First-principles data

1. cubic BaTiO3: DFT-PBEsol calculated band gap 1.68 eV [experiment: band gap 3.41 eV (thermal gap from high-temperature equilibrium conductivity (above 600 C), conductivity minimum vs PO2)]
2. AgCuGeSe3 [Cm, No. 8]: MACE-MPA-0 (machine-learned potential) (remark: without LO-TO splitting) highest phonon wavenumber at q = 0 (without LO–TO splitting) 244 1/cm
3. IrPtGeSi (010) surface [Pmc2_1, No. 26], 6.1 Å thick layer: r2SCAN+SOC mean density of states in a window of roughly ±0.2 eV centred on E_F 0.281 states/eV per atom
4. GeSiO4 (010) surface [Cmmm, No. 65], 9.2 Å thick layer: HSE03 ionization energy 8.58 eV
5. tetragonal YOF: DFT-PBEsol calculated band gap 5.03 eV [experiment: YOF (R-3m): band gap 7.2 eV (powder)]
6. Mo3ReS8 [Pmm2, No. 25], neutral vacant Mo site (site 2 of 3), 24-atom host supercell, chemical potentials taken from the elemental phases: MACE-MPA-0 (machine-learned potential) (remark: doubtful: it includes the strain energy of another functional's geometry) formation energy 4.38 eV
7. SrCa2MgPb2 (100) surface [Pmn2_1, No. 31], 7.6 Å thick layer: DFT-PBE electron affinity 3.38 eV
8. LiSrTiH6 [F-43m, No. 216], neutral vacant Li site, 36-atom host supercell, chemical potentials taken from the elemental phases: DFT-PBE (remark: doubtful: it includes the strain energy of another functional's geometry) formation energy 2.03 eV
9. Pd2GeSi [Pmn2_1, No. 31]: PET-OMat-S (machine-learned potential) bulk modulus K 134 GPa
10. Ni3Cd2Sn2 [C2/m], (110) surface, 3.9 Å film: DFT (LDA) mean density of states in a window of roughly ±0.2 eV centred on E_F 0.714 states/eV per atom
11. In2AlP3 [Cc, No. 9]: DFT (LDA) cell volume per atom 23.1 Å³ per atom
12. quartz (SiO2) [P3_221, No. 154], (0001)-oriented surface, 5.5 Å thick layer: HSE06@PBE calculated band gap 5.43 eV [experiment: bulk SiO2 (P3221): optical gap 9.65 eV (low-loss EELS onset)]
13. K2NiF4-type Ba2RuO4 [I4/mmm], (001) surface, 6.7 Å film: DFT-PBEsol workfunction 2.05 eV
14. RhCo (10-10) surface [P6_3/mmc, No. 194], 4.5 Å thick layer: DFT-PBEsol mean density of states in a window of roughly ±0.2 eV centred on E_F 1.332 states/eV per atom, spin polarization near E_F -28.93 %, highest spin moment of any atom 1.861 μ_B
15. 1T-PtSSe, I-on-S substitution, on 1 of 9 sublattice sites: optB88-vdW (remark: doubtful: it includes the strain energy of another functional's geometry) energy of substitution 0.96 eV
16. NiAs-type PtSn [P6_3/mmc, No. 194]: DFT-PBEsol mean density of states in a window of roughly ±0.4 eV centred on E_F 0.347 states/eV per atom